DFT results

| Formula | Symmetry | System | Theory | Remark | Result | lab value |
|---|---|---|---|---|---|---|
| TiSiC<sub>2</sub> | P6<sub>3</sub>mc | - | r²SCAN | - | energy of formation -0.3 eV/atom | - |
| ordered Mg<sub>0.5</sub>Zn<sub>0.5</sub>O | I4<sub>1</sub>/amd | under biaxial strain of -2.25% in the (001) plane | DSH | - | calculated smallest direct gap 5.881 eV | Mg0.5Zn0.5O (alloy, P63mc): band gap 4.5 eV (film) |
| Ti<sub>2</sub>Ru<sub>3</sub>PtAl<sub>2</sub> | P4/mmm | - | HSE12s+SOC | - | calculated band gap 0.0 eV | - |
| AgAlGeSe<sub>2</sub>S<sub>2</sub> | C2 | - | HSE06 | - | calculated band gap 2.8 eV | - |
| Rb<sub>2</sub>TeO<sub>3</sub> | P321 | under biaxial strain of +1.5% in the (0001) plane | r2SCAN-L | - | volume 23 Å³/atom | unstrained Rb2TeO3 (C2/m): volume 22.73 Å³/atom (diffraction) |
| Cd<sub>3</sub>Zn<sub>2</sub>S<sub>4</sub>Se | R3m | under uniaxial strain of -1.5% in the [11-20] direction | PBEsol | - | energy relative to the unstrained cell 0.968 meV/atom; uniaxial stress, positive in tension -0.900 GPa | - |
| InGa<sub>5</sub>N<sub>5</sub>Sb | P3m1 | - | r²SCAN | - | density of states within about 0.4 eV of the Fermi level 0.100 states/eV per atom | - |
| Ta2CN | P3m1 | - | HSE03 | - | volume 13 Å³/atom | - |
| Fe<sub>2</sub>Ni<sub>2</sub>Al | R-3m | - | HSE06 | doubtful: the k-mesh, or the interpolation on it, may be too coarse | lowest optical phonon at the zone centre (negative if imaginary) -178.5 cm⁻¹ | - |
| CsHO | Cmc21 | +1.5% biaxial strain in the (001) plane | evGW0@r2SCAN | - | calculated band gap 6.4 eV | - |
| La2Rh2AlSi | P4mm | - | r²SCAN | - | calculated band gap 0.0 eV | - |
| MoNi<sub>3</sub> | I4/mmm | at the lattice parameters of MoPt<sub>3</sub> | PBEsol | - | lowest optical phonon at the zone centre (negative if imaginary) -38.34 cm⁻¹ | - |